compound  space group  method  isotropic Eliashberg T_c [K]  lab value
L11 AgPd  R-3m  isotropic Eliashberg theory in PBEsol  0.0  -
BiRh6SbAs3  P-6m2  isotropic Eliashberg theory in PBEsol  0.6  -
NbZrYH3  P4/nmm  isotropic Eliashberg theory in r2SCAN  3.6  -
AgNb4Hf2  I4/mmm  isotropic Eliashberg theory in PBEsol  7.4  -
tin monophosphide  I4mm  isotropic Eliashberg theory in r2SCAN  0.2  SnP (Fm-3m): superconducting temperature = 2.8 K
AuSb3  R-3m  isotropic Eliashberg theory in PBEsol  4.0  Au0.25Sb0.75 (alloy, simple cubic, Pm-3m): superconducting temperature = 6.7 K (metastable phase)
CeRh6Si4  P-6m2  isotropic Eliashberg theory in PBEsol  0.0  -
TaLiB4  P6/mmm  isotropic Eliashberg theory in PBEsol  0.0  -
InAuBaSb  Cmcm  isotropic Eliashberg theory in PBEsol  2.1  -
LiPdGa2  Fm-3m  isotropic Eliashberg theory in PBEsol  0.3  -
Ga2In2Ba  I4/mmm  isotropic Eliashberg theory in PBEsol  0.0  -
pyrite-type copper ditelluride  -  isotropic Eliashberg theory in PBEsol  1.0  superconducting temperature = 1.3 K (roughly, by transport and specific heat, on a single crystal)
Tc2OsC  P-6m2  isotropic Eliashberg theory in PBEsol  0.3  -
InTlCu  F-43m  isotropic Eliashberg theory in PBEsol  0.2  -
OsZr5  C2/m  isotropic Eliashberg theory in PBEsol  7.0  -
Zr2RhH2  I4/mmm  isotropic Eliashberg theory in PBEsol  3.6  -